DFT results

Compound, Space group, System, Theory, Remark, Result, measured
Ba2ZrNbO6, "P4/mmm, tetragonal", "neutral lithium interstitial, 30-atom cell", GGA-PBE, -, N(E) within ~0.4 eV of EF 0.231 states/eV per atom, -
TaMoS4, "P-6m2, hexagonal", "neutral vacancy on the tantalum sublattice, 24-atom cell", LDA, -, N(E) within ~0.4 eV of EF 0.269 states/eV per atom, -
VRuO4(010) surface, "Cmmm, orthorhombic", 10.0 Å film, PET-MAD-S 1.6 (machine-learned potential), -, surface energy 0.88 J/m², -
indium zinc sulfide, "Fd-3m, cubic", "neutral indium antisite on the zinc site, 28-atom cell", LDA, -, average outward displacement of the defect's nearest neighbors 0.106 Å; maximum atomic displacement in the host lattice 0.106 Å, -
fcc palladium(111) surface, -, 8.9 Å film, r²SCAN+SOC, -, workfunction 5.24 eV, work function 5.55 eV ((111) face)
ordered Si0.5Ge0.5(11-20) surface, "P-6m2, hexagonal", "11.7 Å film, hydrogen-capped", r²SCAN, -, slab thickness between the outermost non-H nuclei 9.728 Å; minimum interatomic distance excluding H atoms 2.354 Å, -
CdZn2O3(100) surface, "C2, monoclinic", 10.2 Å film, GGA-PBE, -, electron affinity χ 4.89 eV, -
barium titanium oxide, "Pm-3m, cubic", -, GGA-PBE, -, volume 13.2 Å3/atom, volume 12.86 Å³/atom (diffraction)
ordered Mg0.6Zn0.4O, "I4/mmm, tetragonal", -, MACE-MPA-0+D3(BJ) (machine-learned potential), -, volume 9.6 Å3/atom, -
InGaN2, P-4m2, "Al substituting for Ga, 1 in 8", HSE06@PBE, -, calculated widest gap in the density of states around EF 1.471 eV; calculated HOMO-LUMO energy gap ΔEHL 1.471 eV, "In0.5Ga0.5N (alloy, wurtzite, P63mc): band gap 1.75 eV (film, 295 K, optical absorption)"
pyrite-type PtSb2, Pa-3, "Co substituting for Pt, 1 in 8", r²SCAN, -, N(E) within ~0.4 eV of EF 0.266 states/eV per atom, -
CuVOTe(100) surface, "P4/nmm, tetragonal", 5.4 Å film, GGA-PBEsol, -, net magnetic moment μ 0.54 μB/atom, -
Li7VAs4, C2/c, "Ge substituting for As (site 2 of 2), 1 in 8", GGA-PBEsol, -, unit-cell parameter a 13.32 Å; unit cell dimension b 6.016 Å; c-axis lattice parameter 11.99 Å; average distance from the impurity site to the 8 nearest atoms 2.644 Å; change in cell volume per atom 0.845 %, -
Rb2NaAgTi2O6, "C2, monoclinic", -, GGA-PBEsol, -, modulus of rigidity (Hill average) 14.87 GPa; Hill-averaged Young's modulus 41.64 GPa; highest phonon frequency at q = 0 for the cell used in the calculation 794.6 cm⁻¹; Poisson's ratio from the Hill-averaged bulk and shear moduli 0.400; longitudinal acoustic velocity (polycrystalline average) 4.425 km/s; polycrystalline shear wave velocity 1.807 km/s, -
Na2CdSnTe4(100) surface, "I-42m, tetragonal", 4.1 Å film, PET-OMAD-S (machine-learned potential), -, surface energy 0.17 J/m², -
LaYO2H2, "P4/nmm, tetragonal", -, GGA-PBE, -, mass per unit volume 5.151 g/cm^3; mean nearest-neighbour distance 2.333 Å; unit-cell parameter a 7.807 Å; c-axis lattice parameter 5.540 Å; mean interatomic distance between lanthanum and its 8 nearest neighbouring atoms 2.436 Å; mean interatomic distance between yttrium and its 8 nearest neighbouring atoms 2.367 Å, -
monoclinic AlGaO3(100) surface, "C2/m, monoclinic", 17.7 Å film, GGA-PBEsol, -, electron affinity χ 3.89 eV, -
Al3Sb2As, "P3m1, trigonal", "substitutional mercury impurity at the aluminum site (next to 1 As and 3 Sb), 1 in 12", r²SCAN+rVV10, doubtful: it includes the strain energy of another functional's geometry, substitution energy 1.39 eV, -
WSTe, "R3m, rhombohedral", "atomically thin sheet, 4 layers", PBE+D3(BJ), -, mean nearest-neighbour distance 2.524 Å; vertical distance between the top and bottom atoms 22.91 Å; mean layer spacing 6.500 Å, -
2H-WSSe, "P6_3mc, hexagonal", "atomically thin sheet, 2 layers", r²SCAN, -, calculated direct band gap 1.202 eV, "WSSe (alloy, P63/mmc): optical gap 1.77 eV (1 layer, micro-photoluminescence peak)"
WGeSi, "C2/m, monoclinic", -, revPBE, -, N(E) within ~0.4 eV of EF 0.186 states/eV per atom, -
PbSiC2, "R3m, rhombohedral", "substitutional bismuth impurity at the lead site, under -1% of biaxial strain in the (0001) plane (on the ordered crystal's own axes), 1 in 7", PW91, doubtful: it includes the strain energy of another functional's geometry, substitution energy 0.67 eV, -
NaBiF4, R-3m, "(11-20) surface, 8.2 Å film", PBE0@PBE, -, calculated direct band gap 6.619 eV, -
indium(III) antimonide, "Pmmn, orthorhombic", -, GGA-PBEsol, -, N(E) within ~0.2 eV of EF 0.382 states/eV per atom; average electron speed at the Fermi level 12.09 10⁵ m/s, -